{"compound": "MgZnO2", "space_group": "P3m1, no. 156", "system": "+1.5% biaxial strain in the (0001) plane, other dimensions held", "method": "PBE", "calculated electronic band gap [eV]": 1.8, "experiment": "MgZnO2 (alloy, P63mc): band gap = 4.5 eV (film)"}